Simulation summary

Formula	Space group	Case	experimental value	Method	Remark	Result
TaNb₅N₆	P-6, no. 174	-	-	OFR2	-	density of states N(E) averaged over approximately E_F ± 0.4 eV 0.162 states/eV per atom; enthalpy of mixing ΔH_mix from the P-62m end members TaN and NbN -2.399 meV/atom
LaYMo2N6	Amm2	-1.5% biaxial strain in the (010) plane	-	DFT (r2SCAN)	-	lowest q = 0 optical phonon frequency ν_opt (minus sign if imaginary) 88.33 cm⁻¹
GaGeP	P3m1, no. 156	-	-	r2SCAN+SOC	-	volume per atom 21.1 Å3/atom
CoAl₇	Fm-3m, no. 225	at the lattice parameters of CoPd₇	-	hybrid DFT (HSE06)	-	computed band-gap energy 0.00 eV
NaGaGeSe4	I-4	-	-	DFT-LDA	-	effective mass of electrons 0.27 m_0
HfCoP	P-6m2, no. 187	-	-	hybrid DFT (HSE06)	-	ΔH_f -0.90 eV atom⁻¹
Sr₂TaNbO₇	Cm, no. 8	biaxial ε_∥ = -4.5%, (001) plane	-	hybrid DFT (HSE06)	-	computed band-gap energy 5.86 eV
Ca2ScS3	P-3m1	-	-	DFT (PBEsol)	-	lowest q = 0 optical phonon frequency ν_opt (minus sign if imaginary) 138.4 cm⁻¹
Ta₂MoN₃	P-62c, no. 190	-	-	DFT (r2SCAN)	-	lowest q = 0 optical phonon frequency ν_opt (minus sign if imaginary) 141.5 cm⁻¹
Sn₂CuIn	P4/mmm, no. 123	-	-	DFT (r2SCAN)	doubtful	average Fermi velocity 10.58 10⁵ m/s
Bi2InS4Cl	C2/m	-	-	DFT (PBEsol)	-	volume per atom 22.7 Å3/atom
Pt₃CuAl₂	P3m1, no. 156	at the lattice parameters of Ag₃CuAl₂	-	PET-OMat-S (machine-learned potential)	without LO-TO splitting	highest-frequency Γ mode without LO–TO splitting 313 cm⁻¹
Ge₅SSe₂Te₂	Cm, no. 8	-	-	r2SCAN+SOC	-	computed band-gap energy 0.34 eV
MgZnSi	P-62m, no. 189	-	-	hybrid DFT (HSE06)	-	density of states N(E) averaged over approximately E_F ± 0.2 eV 0.247 states/eV per atom
B₃PAsSb	P3m1, no. 156	-1.6% [0001] uniaxial strain	-	DFT (PBEsol)	-	strain energy per atom 3.717 meV/atom; uniaxial stress σ (positive in tension) -5.238 GPa
CaLaAsSe	R3m	-	-	r2SCAN+D3(BJ)	-	computed smallest direct gap 1.461 eV
alpha-As2Te3	C2/m	-1.5% uniaxial strain along [001]	unstrained As2Te3 (C2/m): band gap 0.43 eV	HSE06+D3(BJ)	-	computed smallest direct gap 0.771 eV; strain energy per atom 0.940 meV/atom; uniaxial stress σ (positive in tension) -0.722 GPa
BaCa₃Se₄	P4/mmm, no. 123	at 6 GPa	-	DFT (PBEsol)	-	lowest q = 0 optical phonon frequency ν_opt (minus sign if imaginary) 42.53 cm⁻¹; mean electronic dielectric constant ε_∞ 6.163; mean long-wavelength refractive index 2.482; birefringence (n_e − n_o) 0.005
HfZrO4	Pmn21	-	-	RPA@r2SCAN	doubtful: it includes the strain energy of another functional's geometry	ΔH_f -3.65 eV atom⁻¹
NbNiPt	C2/c, no. 15	biaxial ε_∥ = +1.5%, (001) plane	-	v2-sregTM	-	density of states N(E) averaged over approximately E_F ± 0.2 eV 0.713 states/eV per atom
Zr₆PtBi₂	P-62m, no. 189	-	-	SevenNet-l3i5 (machine-learned potential)	-	incompressibility 106 GPa
Cs₂MgH₄	I4/mmm, no. 139	biaxial ε_∥ = +2.4%, (100) plane	-	PBEsol+D3	-	computed smallest direct gap 3.149 eV
Sc₃LuO₆	P3m1, no. 156	-	-	hybrid DFT (HSE06)	-	computed band-gap energy 5.16 eV
SrNi2Cd	R-3m	-	-	DFT-LDA	without LO-TO splitting	highest-frequency Γ mode without LO–TO splitting 254 cm⁻¹
ScHgGaAl	Pmmm	-	-	HISS	-	volume per atom 18.4 Å3/atom
In₂AlN₃	P3m1, no. 156	at 5 GPa	-	hybrid DFT (HSE06)	-	computed smallest direct gap 1.511 eV
Pb₄SSe₂Te	C2/m, no. 12	-	-	hybrid DFT (HSE06)	doubtful	orientationally averaged effective hole mass (harmonic average) 0.138 m_0
La₃SeS₂	P-3m1, no. 164	-	-	hybrid DFT (HSE06)	-	computed band-gap energy 0.00 eV
CdMgSSe	R3m, no. 160	biaxial ε_∥ = -1.5%, (0001) plane	-	DFT (r2SCAN)	-	unit-cell parameter a 4.113 angstrom; lattice parameter c 41.40 angstrom; ρ 4.070 g/cm^3; nearest-neighbor distance averaged over all atoms 2.509 angstrom; minimum first-shell coordination distance d_min of Cd 2.538 angstrom; maximum first-shell bond length around cadmium 2.639 angstrom
BrCl	Cmcm	+1% biaxial strain in the (100) plane, other dimensions held	-	HSE06+D3	-	computed band-gap energy 3.17 eV
In₃PAsSb	C222, no. 21	-	-	DFT (r2SCAN)	-	lowest q = 0 optical phonon frequency ν_opt (minus sign if imaginary) 45.65 cm⁻¹; isotropic average of the lattice thermal conductivity tensor at 300 K 12.00 W/mK; isotopically pure lattice thermal conductivity κ_pure at 300 K, averaged over x, y and z 12.03 W/mK
Cd₂OS	P3m1, no. 156	-	-	DFT (r2SCAN)	-	unit-cell parameter a 3.858 angstrom; lattice parameter c 6.356 angstrom; ρ 5.530 g/cm^3; nearest-neighbor distance averaged over all atoms 2.284 angstrom; minimum first-shell coordination distance d_min of O 2.183 angstrom; maximum first-shell bond length around oxygen 2.296 angstrom